Simulation summary

Crystal & Space group & Method & Mean atomic volume [Å³ per atom] & observed \\
\hline
orthorhombic CaSr$_2$Ba$_3$ & Cmmm & PET-OMAD-S (machine-learned potential) & 52.7 & - \\
Pt2GeSi & Pmc21 & PBEsol & 15.5 & - \\
orthorhombic BiCa$_2$PO$_6$ & Cmc2$_1$ & PBEsol & 13.9 & - \\
V6RhNi & Pm-3 & r2SCAN & 12.9 & - \\
rhombohedral NdOF & R-3m & PBEsol & 14.4 & volume = 14.74 Å³/atom (diffraction) \\
NiSi2 & Fm-3m & MACE-MPA-0 (machine-learned potential) & 13.5 & volume = 13.17 Å³/atom (diffraction) \\
tetragonal Al$_2$Ag$_2$Y & P4/nmm & PBEsol & 19.4 & - \\
ScCo & Pm-3m & r2SCAN & 15.5 & volume = 15.55 Å³/atom (diffraction) \\
eta-Sn$_4$Au & Ccce & r2SCAN & 25.5 & Sn4Au (Aea2): volume = 24.84 Å³/atom (diffraction) \\
hexagonal GaCoZr & P$\bar{6}$2m & PET-MAD-S 1.6 (machine-learned potential) & 15.4 & - \\
L12 CrNi3 & Pm-3m & PBEsol & 10.7 & - \\
monoclinic FeMn$_3$ScLuC$_4$ & C2 & SOGGA11 & 11.2 & - \\
antifluorite Mg$_2$Ge & - & PET-OMat-S (machine-learned potential) & 22.0 & - \\
orthorhombic SnTa$_2$Se$_4$ & Imm2 & SevenNet-l3i5 (machine-learned potential) & 24.5 & - \\
monoclinic Cd$_2$MgS$_2$Se & Cm & PBEsol & 25.1 & - \\
hexagonal Al$_2$Sr & P6/mmm & PBEsol & 25.6 & - \\
orthorhombic CuMn$_2$V$_6$Ti$_6$ & Fmmm & r2SCAN & 14.1 & - \\
cubic AlNiCuTi & F$\bar{4}$3m & r2SCAN & 12.9 & - \\
tetragonal Sn$_4$Al$_4$Au$_8$Sr$_3$Ba & I4mm & MACE-MPA-0 (machine-learned potential) & 24.2 & - \\
MgPd8 & I4/mmm & r2SCAN & 15.0 & - \\
orthorhombic Sc$_3$Se & Cmcm & TM & 21.0 & - \\
monoclinic Te$_3$SeO$_8$ & C2 & MACE-MPA-0 (machine-learned potential) & 16.1 & Te3SeO8 (P-1): volume = 14.64 Å³/atom (diffraction) \\
tetragonal Au$_2$ZrHf & P4mm & HSE06 & 19.6 & - \\
TaNb2WC4 & R3m & PET-OMat-S (machine-learned potential) & 11.1 & - \\
monoclinic Mo$_3$W$_2$S$_4$Se$_6$ & Cm & PET-OMat-S+D3(BJ) (machine-learned potential) & 18.9 & - \\
RuCo2Ag & P3m1 & r2SCAN & 13.2 & - \\
orthorhombic RbIO$_3$ & Pmn2$_1$ & r2SCAN & 18.7 & RbIO3 (Pm-3m): volume = 18.47 Å³/atom (diffraction) \\
tetragonal NiCo$_4$Fe$_5$ & P4/m & PBEsol & 11.0 & - \\
orthorhombic AgScSrTe$_2$Se & Cmc2$_1$ & PET-OMat-S+D3(BJ) (machine-learned potential) & 26.6 & - \\
orthorhombic GeSeTe & Pmm2 & LDA & 26.8 & - \\
orthorhombic AgBaO$_2$ & Cmmm & r2SCAN & 16.7 & - \\
InS & R-3m & MACE-MPA-0+D3(BJ) (machine-learned potential) & 27.1 & InS (Pnnm): volume = 23.29 Å³/atom (diffraction) \\